DFT results

KO₂Cl in No. 63; HSE06 hybrid DFT; computed smallest direct gap 4.730 eV
Ba₂AuInO₄ in No. 123; HSE06 hybrid DFT; computed smallest direct gap 3.248 eV
HgSc4As4Se in R3m, +1.5% uniaxial strain along [11-20]; DFT (PBEsol); computed smallest direct gap 1.286 eV
Sc₃In₂Al₂N₇ in No. 166, under biaxial strain of +1% in the (0001) plane; r²SCAN+rVV10; computed smallest direct gap 1.662 eV
Sc2GaAlN4 in C2/m, at 4 GPa; AM05; computed smallest direct gap 1.531 eV
CaSnAs₂ in No. 122; vdW-DF-cx (remark: doubtful: it relaxed to a cell whose proportions differ from the given one's by over 8%); computed smallest direct gap 0.443 eV
Al3BN2P2 in P-4m2; HSEsol; computed smallest direct gap 1.146 eV
tetragonal PbTiO₃ in No. 99, under uniaxial strain of -0.75% in the [110] direction; DFT (PBEsol); computed smallest direct gap 2.503 eV
Pb2HfTiO6 in Imm2; TASK; computed smallest direct gap 3.131 eV
MgHgSn₂P₄ in No. 82, under uniaxial strain of -1.6% in the [001] direction; HSE06 hybrid DFT; computed smallest direct gap 1.294 eV; energy relative to the unstrained cell 1.077 meV/atom; uniaxial stress, positive in tension -0.841 GPa
ZrRuTe in F-43m, +0.8% uniaxial strain along [111]; HSE06 hybrid DFT; computed smallest direct gap 1.860 eV; energy relative to the unstrained cell 0.696 meV/atom; uniaxial stress, positive in tension 1.430 GPa
SrO2 in Cmcm, on the lattice of CaO2; HSEsol; computed smallest direct gap 5.045 eV
SrCo₂P₂ in No. 154; r2SCAN meta-GGA; computed smallest direct gap 0.353 eV
ordered Ge₀.₄Sn₀.₆ in No. 160, under biaxial strain of +4.5% in the (0001) plane; LC-ωPBE; computed smallest direct gap 2.965 eV; energy relative to the unstrained cell 59.36 meV/atom; mean in-plane stress, positive in tension 6.929 GPa
ZrRhSb in F-43m; HSE06 hybrid DFT; computed smallest direct gap 2.550 eV
RbBaHgBi in F-43m, on the lattice of KBaHgBi; HSE06 hybrid DFT; computed smallest direct gap 1.425 eV
shcherbinaite (V₂O₅); optB86b-vdW; computed smallest direct gap 2.085 eV [experiment: smallest direct gap = 2.3 eV (powder, diffuse reflectance)]
SrTiF6 in R-3m, -1.5% biaxial strain in the (0001) plane; HSE06 hybrid DFT; computed smallest direct gap 6.666 eV
Cs₂Pd₂PtSe₄ in No. 69; HLE17; computed smallest direct gap 1.366 eV
TlBiS2 in R-3m, at 2 GPa; TASK; computed smallest direct gap 1.261 eV [experiment: TlBiS2 (R-3m) at ambient pressure: band gap = 0.4 eV]
ordered Al₂Se₁.₅S₁.₅ in No. 8, under uniaxial strain of +1% in the [001] direction; revPBE0; computed smallest direct gap 3.272 eV
MgCdGe₂As₄ in No. 82; PBE0; computed smallest direct gap 1.656 eV
Sr₂HfO₄ in No. 55; HSE06 hybrid DFT; computed smallest direct gap 5.026 eV
In₃AlPAs₃ in No. 25, at a pressure of 1 GPa; HSE06 hybrid DFT; computed smallest direct gap 1.123 eV
Lu₂O₂Se in No. 164, in the Y₂O₂Se lattice; HSE06 hybrid DFT; computed smallest direct gap 2.872 eV
SrSnS2 in R-3m, on the lattice of SrPbS2; evGW0@r²SCAN; computed smallest direct gap 2.166 eV
BeSe in P-3m1; rev-vdW-DF2; computed smallest direct gap 4.111 eV [experiment: BeSe (zincblende, F-43m): smallest direct gap = 5.5 eV (direct gap at zone centre)]
InGaSc₂N₄ in No. 160; HISS; computed smallest direct gap 3.022 eV
K2NaInBr4 in P2/m; DFT (PBEsol); computed smallest direct gap 2.888 eV
K₂NaH₂F in No. 8, (001) in-plane biaxial strain of +2.4%, no out-of-plane cell relaxation; mBEEF; computed smallest direct gap 4.045 eV
Cu₂HgSnSe₃Te in No. 8, (010) in-plane biaxial strain of -1.5%, no out-of-plane cell relaxation; HISS+SOC (remark: doubtful); computed smallest direct gap 0.536 eV
Ca2SbH in P4/nmm; HSE12; computed smallest direct gap 2.019 eV